Task: estimate the r²SCAN result for Ga2NAs (P3m1, #156).
Answer: lattice constant a 3.587 Å, lattice constant c 6.009 Å, density 5.665 g/cm³, mean distance to the nearest neighbour 2.095 Å and shortest distance between two atoms 1.955 Å

Experiment gives bulk ZrO2 (P21/c) a band gap of 5.5 eV.
Task: estimate the HSE06@PBE result for the (001) surface plane of baddeleyite (ZrO2) (7.8 Å film).
Answer: calculated band gap 5.85 eV

Task: estimate the mBJ result for Sn2GeSiO8 (C2/m, #12).
Answer: calculated widest gap near the Fermi level 2.689 eV and calculated gap between filled and empty levels 2.689 eV

Task: estimate the GGA-PBE result for tin replacing titanium (next to 1 C and 5 N) in Hf2Ti6CN7 (I4/mmm, #139) (1 in 12) (remark: doubtful: it includes the strain energy of another functional's geometry).
Answer: substitution energy 7.12 eV

Task: estimate the revPBE result for an atomically thin sheet of TiMoSe4.
Answer: density of states within about 0.4 eV of the Fermi level 0.582 states/eV per atom

Task: estimate the MACE-MPA-0 (machine-learned potential) result for a neutral H interstitial in Y2ScAlO6 (P-6m2) (30-atom cell, from the pure elements).
Answer: formation energy 1.15 eV

Q: What does PBE+D3(BJ) give for an atomically thin sheet of HfTe2 (P63mc, #186) (2 layers)?
A: The cleavage energy is 0.48 J/m².

Task: estimate the PET-OMat-S (machine-learned potential) result for indium replacing tin in romarchite (SnO) (1 in 16) (remark: doubtful: it includes the strain energy of another functional's geometry).
Answer: substitution energy 0.54 eV

Task: estimate the GGA-PBE result for a neutral Co vacancy in inverse Heusler Mn2CoSi (F-43m) (32-atom cell) (remark: doubtful: the average over energy may be far from the value at the Fermi level itself, and can even change the other way).
Answer: spin polarisation near the Fermi level 69.82 %

Task: estimate the GGA-PBE result for Zn4Si3GeN8 (P1, #1) (remark: doubtful).
Answer: hole mass (harmonic mean over directions) 1.377 m_e

Experiment gives GeO2 (phase not stated) a formation enthalpy of -538 kJ/mol (298 K).
Q: What does GGA-PBE give for beta-quartz GeO2 (P6222, #180) (remark: doubtful: it includes the strain energy of another functional's geometry)?
A: The formation energy is -1.48 eV per atom.

Task: estimate the GGA-PBEsol result for neutral antisite aluminum on the gallium sublattice in GaAlO3 (R-3, #148) (40-atom cell, from the pure elements).
Answer: formation energy -2.85 eV

As measured, InSb (zinc blende, F-43m) has a work function of 4.77 eV.
Task: estimate the GGA-PBEsol result for the (010) InSb surface (Pmmn, #59) (17.5 Å film).
Answer: work function 4.17 eV

Q: What does GGA-PBEsol give for the (0001) ilmenite NiTiO3 surface (18.4 Å film)?
A: The electron affinity is 6.79 eV.

Task: estimate the optB88-vdW result for bromine replacing sulfur (site 2 of 3) in NbWS3Se (P3m1, #156) (1 in 12) (remark: doubtful: it includes the strain energy of another functional's geometry).
Answer: substitution energy 0.90 eV

Measurements on LiAlO2 (γ, P41212) find a formation enthalpy of -1188.7 kJ/mol (298.15 K, solution calorimetry).
Task: estimate the r2SCAN+rVV10 result for β-LiAlO2 (remark: doubtful: it includes the strain energy of another functional's geometry).
Answer: formation energy -3.04 eV per atom

Task: estimate the GGA-PBEsol result for the (001) ZrTiO4 surface (P21, #4) (5.1 Å film).
Answer: surface energy 2.29 J/m²

Q: What does GGA-PBEsol give for Cs3Rb5O4 (Cm, #8)?
A: The density is 3.788 g/cm³, the mean distance to the nearest neighbour is 2.743 Å, the lattice constant a is 13.91 Å, the lattice constant b is 8.294 Å, the lattice constant c is 8.184 Å and the β of the conventional cell is 124.3 °.

Task: estimate the GGA-PBEsol result for the neutral arsenic vacancy (site 6 of 7) in GaAl6As7 (Cm, #8) (42-atom cell, from the pure elements) (remark: doubtful: it includes the strain energy of another functional's geometry).
Answer: formation energy 4.07 eV

Q: What does GGA-PBEsol give for the (110) surface of CuSn4 (Ccce) (11.1 Å film)?
A: The density of states within about 0.2 eV of the Fermi level is 0.463 states/eV per atom.

Q: What does CHGNet 0.3.0 (machine-learned potential) give for the (100) WIrO4 surface (Cmmm, #65) (9.8 Å film)?
A: The surface energy is 0.85 J/m².

Task: estimate the HSEsol result for Hf3ZrP4I4 (P3m1, #156) (remark: doubtful: it includes the strain energy of another functional's geometry).
Answer: energy of mixing from ZrPI and HfPI in the P3m1 structure -0.074 meV/atom

Q: What does GGA-PBE give for the (110) surface of SrCa2F6 (Immm) (13.0 Å film)?
A: The electron affinity is 1.38 eV.

Task: estimate the GGA-PBEsol result for Hf2Zr2NbC3N2 (Imm2, #44).
Answer: density of states within about 0.4 eV of the Fermi level 0.278 states/eV per atom and energy of mixing from Hf4NbC3N2 and Zr4NbC3N2 in the Imm2 structure 0.143 meV/atom

Task: estimate the PET-OMAD-S (machine-learned potential) result for neutral antisite aluminum on the ruthenium sublattice (next to 8 Al, 3 Cu and 3 Ru) in RuCuAl2 (Cmmm, #65) (32-atom cell, from the pure elements).
Answer: formation energy 2.00 eV

Q: What does GGA-PBE give for HfTiO4 (I41/amd) (remark: doubtful)?
A: The volume is 12.3 Å³ per atom.

Task: estimate the GGA-PBE result for Ti4CS (I-4m2, #119).
Answer: volume 15.5 Å³ per atom

Q: What does PBE+D3(BJ) give for P substituting for Se (site 2 of 4) in TaW3Se8 (P-6m2) (4.17% P)?
A: The lattice constant a is 3.318 Å, the lattice constant c is 25.27 Å, the mean distance from the doped site to its 3 nearest neighbours is 2.420 Å and the change in volume per atom is -0.694 %.

Q: What does r2SCAN+D3(BJ) give for Mo2WVS8 (Pmm2, #25)?
A: The density is 5.361 g/cm³, the mean distance to the nearest neighbour is 2.376 Å, the lattice constant a is 3.170 Å, the lattice constant b is 12.14 Å, the lattice constant c is 5.500 Å and the mean distance from W to its 6 nearest neighbours is 2.401 Å.

Task: estimate the HSE result for the (100) YTaO4 surface (I-4m2, #119) (8.0 Å film).
Answer: ionization potential 7.64 eV

Q: What does GGA-PBE give for germanium replacing phosphorus in InAlP2 (P-4m2, #115) (12.5% Ge)?
A: The lattice constant a is 4.048 Å, the lattice constant c is 5.823 Å, the mean distance from the doped site to its 4 nearest neighbours is 2.546 Å and the change in volume per atom is 1.918 %.

Task: estimate the GGA-PBE result for the (11-20) VGe2Sb surface (R3m, #160) (3.6 Å film) (remark: doubtful: it includes the strain energy of another functional's geometry).
Answer: surface energy 0.61 J/m²